Computed values

* zinc-blende BeS: HSE06 calculated E_g^dir 6.79 eV
* TlCu2SbS4 [C222_1, orthorhombic]: HSE06 calculated E_g^dir 1.18 eV, calculated band gap with SOC 1.08 eV, volumetric mass density 5.45 g cm⁻³, energy above the convex hull of competing phases 26 meV per atom
* BaZn2Sb2 [Pnma, orthorhombic]: HSE06 calculated E_g^dir 0.27 eV
* NaGaSe2 [I4/mcm, tetragonal]: r2SCAN+rVV10 calculated E_g^dir 2.18 eV
* Cs2BrCl5 [P21/m]: HSE06 calculated E_g^dir 3.81 eV, calculated band gap with SOC 3.71 eV
* Cs4In2BiSb3 [Cmcm, orthorhombic]: HSE06 calculated E_g^dir 1.10 eV, calculated band gap with SOC 1.07 eV
* LiNbO3 [Pna2_1, orthorhombic]: r2SCAN calculated E_g^dir 3.64 eV; vs experiment: LiNbO3 (R3c): smallest direct gap 3.8 eV (single crystal, optical absorption)
* schafarzikite-type MgSb2O4: HSE06 calculated E_g^dir 3.42 eV
* BiSbS3 [R3m]: HSE06 calculated E_g^dir 1.04 eV
* 2H-MoTe2 [P63/mmc]: HSE06 calculated E_g^dir 1.40 eV; vs experiment: smallest direct gap 1.03 eV (room-temperature photoluminescence)
* LiHfPdIn [F-43m, cubic]: HSE06 calculated E_g^dir 1.60 eV
* TiPo2O6 [Pbcn, orthorhombic]: HSE06 calculated E_g^dir 3.63 eV, calculated band gap with SOC 2.75 eV, volumetric mass density 7.96 g cm⁻³, energy above the convex hull of competing phases 18 meV per atom
* LuBeCrO4 [Pnma, orthorhombic]: HSE06 calculated E_g^dir 4.43 eV, calculated band gap with SOC 4.28 eV
* GeOCl2 [Pna2_1, orthorhombic]: HSE06 calculated E_g^dir 5.95 eV, volumetric mass density 2.05 g cm⁻³, energy above the convex hull of competing phases 7 meV per atom
* Sn3WO6 [P-1, triclinic]: HSE06 calculated E_g^dir 2.89 eV, volumetric mass density 6.04 g cm⁻³, energy above the convex hull of competing phases 24 meV per atom
* Na2Pb3Cl8 [C2/m]: r2SCAN+rVV10 calculated E_g^dir 3.82 eV
* ordered GeSe0.5S0.5 [Pmc2_1, orthorhombic]: HSE06 calculated E_g^dir 1.70 eV, calculated band gap with SOC 1.37 eV; vs experiment: GeSe0.5S0.5 (alloy, Pnma): smallest direct gap 1.38 eV (polarised absorption and photoreflectance), band gap 1.38 eV (polarised absorption and photoreflectance)
* K4Cu6O5 [P-62c, hexagonal]: r2SCAN+U calculated E_g^dir 1.72 eV
* Ra3GaN3 [Pnma, orthorhombic]: HSE06 calculated E_g^dir 1.03 eV
* Ga3AlP4 [P-43m]: HSE06 calculated E_g^dir 2.33 eV, calculated band gap with SOC 2.27 eV, volumetric mass density 3.66 g cm⁻³, energy above the convex hull of competing phases 4 meV per atom
* Rb2ThSe3 [C2/m, monoclinic]: HSE06 calculated E_g^dir 3.49 eV, calculated band gap with SOC 3.37 eV
* Hg2Cd(AsF6)F [P31c, trigonal]: HSE06 calculated E_g^dir 2.65 eV, calculated band gap with SOC 2.37 eV
* Cu2MgGeTe4 [I-42m, tetragonal]: HSE06 calculated E_g^dir 1.01 eV, volumetric mass density 5.32 g cm⁻³, energy above the convex hull of competing phases 5 meV per atom
* MgAlNOF6 [Ima2, orthorhombic]: HSE06 calculated E_g^dir 3.48 eV
* Ga4GeTe4 [I-4, tetragonal]: r2SCANh calculated E_g^dir 1.82 eV, calculated band gap with SOC 1.56 eV, volumetric mass density 5.44 g cm⁻³, energy above the convex hull of competing phases 23 meV per atom
* BeBCN3 [P6_3/m, hexagonal]: HSE06 calculated E_g^dir 3.38 eV, volumetric mass density 1.81 g cm⁻³
* YNb3O6 [P6_3/mcm, hexagonal]: HSE06 calculated E_g^dir 2.01 eV, calculated band gap with SOC 1.96 eV
* Se5S [P2/c, monoclinic]: HSE06 calculated E_g^dir 1.67 eV
* Ca7(CN2)3F8 [R-3m, rhombohedral]: r2SCANh calculated E_g^dir 4.71 eV, volumetric mass density 2.73 g cm⁻³, energy above the convex hull of competing phases 7 meV per atom
* Ag2HgSiTe2Se2 [C2, monoclinic]: HSE06 calculated E_g^dir 1.01 eV, calculated band gap with SOC 0.86 eV
* Cd2ZnI6 [P-31m, trigonal]: r2SCAN calculated E_g^dir 2.94 eV
* AlSi2C2N [R3m, rhombohedral]: HSE06 calculated E_g^dir 4.69 eV